First-principles data

Task: estimate the rev-vdW-DF2 result for VReS₄ (#164) (under 0.5 GPa).
Answer: magnetization M 0.09 μB/atom

Q: What does PBEsol give for VN (Fm-3m)?
A: The atomic volume is 8.5 Å3/atom.
Experimentally, it has a volume of 8.82 Å³/atom (293 K, diffraction).

Q: What does PET-OMAD-S+D3(BJ) (machine-learned potential) give for In3Ga5Se6S2 (P3m1)?
A: The atomic volume is 23.9 Å3/atom.

Task: estimate the PBEsol result for Fe₆PtCo (#123) (+3% equibiaxial strain in (110)).
Answer: DOS near E_F (about ±0.2 eV) 0.680 states/eV per atom, spin polarisation of the electronic states near the Fermi level -45.73 %, maximum site-projected spin moment 2.700 Bohr magnetons and direction-averaged in-plane stress σ_ip (positive for tension) 7.359 GPa

Task: estimate the GFN1-xTB (tight binding) result for AlB₃N₄ (#160) (under 4.5 GPa) (remark: doubtful).
Answer: reciprocal of the direction-averaged inverse hole effective mass 2.267 m_e

Q: What does MACE-MPA-0 (machine-learned potential) give for Ca₂ZrTiO₄S₂ (#107)?
A: The atomic volume is 16.9 Å3/atom.

Task: estimate the PET-OMat-S (machine-learned potential) result for HfPt₆Si₆ (#191) (under 2.5 GPa).
Answer: atomic volume 15.5 Å3/atom

Task: estimate the LAK result for PbSrTi₂O₆ (#99).
Answer: reciprocal of the direction-averaged inverse hole effective mass 1.528 m_e

Q: What does PBE give for PbHfO3 (R3m) (-1% biaxial strain in the (0001) plane)?
A: The strain energy is 2.716 meV per atom and the direction-averaged in-plane stress σ_ip (positive for tension) is -2.800 GPa.

Task: estimate the PBEsol result for Al₄PAs₃ (#25) (in the Ga₄PAs₃ lattice).
Answer: Hill-averaged shear modulus G_H 41.05 GPa, Hill-averaged Young's modulus 105.2 GPa, Poisson's ratio (Voigt–Reuss–Hill average) 0.281, longitudinal wave velocity of the polycrystalline aggregate 6.268 km s⁻¹ and polycrystalline transverse sound velocity 3.458 km s⁻¹

Task: estimate the LDA result for InGaSb₂ (#156).
Answer: enthalpy of formation -0.09 eV atom⁻¹

Task: estimate the GLLB-SC result for CsPbBrCl₂ perovskite (#123) (-3% (100) biaxial strain, out-of-plane dimension fixed).
Answer: m_e* 0.22 m_e

Q: What does PBE give for KI (#194) (under 1 GPa)?
A: The unit-cell edge length a is 4.818 Å, the lattice parameter c is 8.491 Å, the calculated density is 3.230 g/cm³ and the average nearest-neighbor distance is 3.499 Å.
Experiment gives KI (B1, Fm-3m) at ambient pressure a density of 3.13 g/cm³.

Task: estimate the LDA result for ZrMoS4 (P-6m2).
Answer: enthalpy of formation -1.20 eV atom⁻¹

Q: What does r²SCAN give for CaF2-type CoSi₂?
A: The DOS near E_F (about ±0.2 eV) is 0.324 states/eV per atom and the Fermi velocity averaged over the Fermi surface is 7.839 10⁵ m/s.

Task: estimate the vdW-DF2 result for WMoCo₆ (#187) (ε = +2% along [112̄0], all other strain components zero).
Answer: magnetization M 0.23 μB/atom

Task: estimate the LDA result for B₂NP (#160).
Answer: atomic volume 8.6 Å3/atom

Q: What does PBE give for InGa₃PAs₃ (#25) (uniaxial strain ∥ [010]: +1.5%)?
A: The strain energy is 1.607 meV per atom and the longitudinal stress in uniaxial tension (+) or compression (−) is 1.387 GPa.

Q: What does PET-OMAD-S (machine-learned potential) give for In₃P₂As (#119)?
A: The lowest q = 0 optical phonon frequency ν_opt (minus sign if imaginary) is 55.08 cm-1.

Task: estimate the PBEsol result for LiPd (P-6m2) (-1.5% biaxial strain in the (10-10) plane).
Answer: DOS near E_F (about ±0.2 eV) 0.315 states/eV per atom, Fermi velocity averaged over the Fermi surface 7.609 10⁵ m/s, strain energy 3.439 meV per atom and direction-averaged in-plane stress σ_ip (positive for tension) -2.580 GPa

Task: estimate the r²SCAN result for Ag2CO3 (C2/m) (at 5 GPa).
Answer: atomic volume 11.8 Å3/atom
In experiments on Ag2CO3 (P21/m) at ambient pressure, the volume is 12.57 Å³/atom (diffraction).

Q: What does mBJ give for NaOH (#160) (shear strain of +2.25% between the [0001] and [112̄0] directions) (remark: doubtful)?
A: The reciprocal of the direction-averaged inverse hole effective mass is 2.829 m_e.

Q: What does PBE give for Al₂TaNbO₈ (#8) (-1% equibiaxial strain in (001))?
A: The distance from aluminum to the furthest atom in its first coordination sphere is 1.946 Å and the strain perpendicular to the (001) plane is 1.284 %.

Q: What does SevenNet-0 (machine-learned potential) give for Sc₄InN₅ (#166)?
A: The lowest q = 0 optical phonon frequency ν_opt (minus sign if imaginary) is 88.28 cm-1.

Task: estimate the SevenNet-l3i5 (machine-learned potential) result for Sr₂TiZrO₆ (#87).
Answer: enthalpy of formation -3.18 eV atom⁻¹

Q: What does PBEsol give for PtCuAl (#107) (under 9 GPa)?
A: The unit-cell edge length a is 3.031 Å, the lattice parameter c is 8.367 Å, the calculated density is 12.34 g/cm³, the average nearest-neighbor distance is 2.516 Å, the shortest Pt–neighbor distance in the first coordination shell is 2.549 Å and the distance from platinum to the furthest atom in its first coordination sphere is 3.031 Å.

Q: What does LDA+U give for VSnS₄ (#156) (-2.25% (0001) biaxial strain, out-of-plane dimension fixed)?
A: The magnetization M is 0.17 μB/atom.

Task: estimate the PBE+D3(BJ) result for ZrCl₄ (#13) (shear strain of +1.2% between the [001] and [010] directions) (remark: doubtful).
Answer: reciprocal of the direction-averaged inverse hole effective mass 1.815 m_e

Task: estimate the PBEsol result for FeNi₂Ge (#123) (remark: not the ground state).
Answer: unit-cell edge length a 3.531 Å, lattice parameter c 3.586 Å, calculated density 9.135 g/cm³, average nearest-neighbor distance 2.496 Å, shortest Ni–neighbor distance in the first coordination shell 2.496 Å and distance from nickel to the furthest atom in its first coordination sphere 2.516 Å

Q: What does PET-OMAD-S+D3(BJ) (machine-learned potential) give for Cd7S4Se3 (R3m)?
A: The enthalpy of formation is -0.58 eV atom⁻¹.

Task: estimate the PBE result for G-phase Hf₆Ni₁₆Si₇.
Answer: magnetization M 0.00 μB/atom

Q: What does PBEsol give for a nanosheet of Zr₃Cl₄F₂ (-1.5% in-plane uniaxial strain perpendicular to the shortest lattice vector)?
A: The VBM depth below vacuum is 4.03 eV.